Simulation summary

DFT-PBE predicts that hexagonal ZnTi (space group P-6m2) has a mean density of states in a window of roughly ±0.2 eV centred on EF of 0.623 states/eV per atom and a Fermi-surface average of vF of 3.606 10⁵ m/s.
r²SCAN+rVV10 gives trigonal MoW2NbSe8 (space group P3m1) ((0001) plane strained biaxially by -3.6%) a mean density of states in a window of roughly ±0.4 eV centred on EF of 0.249 states/eV per atom.
DFT-r2SCAN predicts that trigonal In6AsSb5 (space group P3m1) ((0001) plane strained biaxially by +1%) has an a of 4.634 angstrom, a length of lattice vector c of 22.31 angstrom, a volumetric mass density of 5.495 g/cm^3, a mean nearest-neighbour distance of 2.801 angstrom, a shortest Sb nearest-neighbour distance of 2.834 angstrom and a largest Sb–ligand distance in the first coordination shell of 2.850 angstrom.
DFT-PBEsol gives trigonal Ti2Si3C5 (space group P3m1) (-0.5% uniaxial deformation along [0001]) a softest optical mode frequency at q = 0 (negative if unstable) of 89.24 cm^-1.
DFT-r2SCAN gives monoclinic Sn2CdMgO6 (space group Cm) (-3% uniaxial deformation along [100]) a conduction-band effective mass of 0.25 m_0.
LDA+U predicts that tetragonal CuCdF4 (space group P4/mmm) (remark: not the ground state) has a max. atomic spin moment ms of 0.644 μ_B.
DFT-PBEsol gives hexagonal RuTiAs (space group P-62m) (pressure: 2 GPa) a volume per atom of 15 Å3/atom.
PBE+U gives monoclinic AgMn4NaO8 (space group Pc) a volume per atom of 13 Å3/atom.
DFT-PBE predicts that cubic AlAgRuTi (space group F-43m) has a formation energy of -0.3 eV/atom.
When MgO (Fm-3m) is measured, the volume is 9.35 Å³/atom (300 K, diffraction). SevenNet-l3i5 (machine-learned potential) predicts that h-BN-type magnesium oxide (starting from the wurtzite structure) has a volume per atom of 11 Å3/atom.
DFT (LDA) gives a 2D sheet of MoSe2 (molybdenum diselenide) (uniaxial strain of +1.2% in the sheet plane, transverse to the shortest primitive vector) an orientationally averaged effective hole mass (harmonic average) of 0.623 m_0, an E_strained − E_unstrained of 1.559 meV/atom and a uniaxial stress as force per unit width (positive for tension) of 1.348 N/m.
DFT-PBE predicts that monoclinic ZrTiCo4Si4 (space group C2/m) (remark: doubtful: it includes the strain energy of another functional's geometry) has a formation energy of -0.7 eV/atom.
DFT-r2SCAN predicts that trigonal PrKH2 (space group P-3m1) (remark: doubtful) has a formation energy of -0.3 eV/atom.
DFT-PBEsol predicts that GeIn2S2Te2 (space group I-4m2) (on the lattice of GeAs2S2Te2) has a calculated energy gap of 0.0 eV.
DFT-PBE predicts that cubic FeEu3O (space group Pm-3m) ((110) plane strained biaxially by -3%, remaining dimensions unchanged) has a total magnetic moment per atom of 4.7 μ_B/atom.
Measurements on In3AlP4 (alloy, P63mc) find a band gap of 2.05 eV (nanostructure, 300 K, cathodoluminescence). r²SCAN+rVV10 gives In3AlP4 (space group R3m) (-1% biaxial strain in the (0001) plane) a calculated energy gap of 1.6 eV.
Tersoff (force field) gives Ge3Si5 (space group Amm2) a softest optical mode frequency at q = 0 (negative if unstable) of 123.8 cm^-1.
LAK predicts that orthorhombic VWNb2O8 (space group Cmm2) (remark: doubtful: it includes the strain energy of another functional's geometry) has a formation energy of -2.7 eV/atom.
DFT-PBEsol gives rhombohedral AlGa3P3As (space group R3m) ((11-20) plane strained biaxially by -3%) an out-of-plane strain normal to (11-20) of 1.974 %.
DFT-PBE predicts that In5GaN5Sb (space group P3m1) has a mean density of states in a window of roughly ±0.4 eV centred on EF of 0.153 states/eV per atom.
BLYP predicts that monoclinic Cd2SSe (space group Cm) has an energy per atom referenced to the Pm atomic arrangement of 2.795 meV/atom.
DFT-r2SCAN gives HfSnO4 (space group P21212) a conduction-band effective mass of 0.40 m_0.
DFT-PBE predicts that spinel cadmium thioaluminate has a static dielectric constant of 12.
PET-OMAD-S (machine-learned potential) gives NbW2MoSi8 (space group P2/m) (+0.5% biaxial strain in the (010) plane) a volume per atom of 14 Å3/atom.
In experiments on Ni3Ge (Pm-3m), the formation enthalpy is -117 kJ/mol, or -0.303 eV/atom. DFT (LDA) gives L12 Ni3Ge a formation energy of -0.3 eV/atom.
DFT-PBEsol gives LiBGeO4 (space group I-4) (+2.4% biaxial strain in the (001) plane, other dimensions held) an E_strained − E_unstrained of 6.898 meV/atom and an avg. in-plane stress (+ = tension) of 4.366 GPa.
SevenNet-l3i5 (machine-learned potential) predicts that Mn3Fe9Co4 (space group Pmmm) has a softest optical mode frequency at q = 0 (negative if unstable) of -50.45 cm^-1.
PBE+U gives orthorhombic BiNiNa2F7 (space group Ima2) a volume per atom of 15 Å3/atom.
SevenNet-l3i5 (machine-learned potential) gives rhombohedral HfZn3MgO6 (space group R3m) a compression modulus of 135 GPa.
DFT-PBEsol predicts that rhombohedral RuLaSr2O6 (space group R-3) has a max. atomic spin moment ms of 1.984 μ_B.
BLYP predicts that a 2D sheet of BiSb3Te6 has an IP of 4.7 eV.
PET-MAD-S 1.6 (machine-learned potential) predicts that orthorhombic Ti7ZrN4 (space group Amm2) (-3% strain along the [001] axis, no transverse cell relaxation) has an E_strained − E_unstrained of 15.31 meV/atom and a uniaxial stress (tension positive) of -13.35 GPa.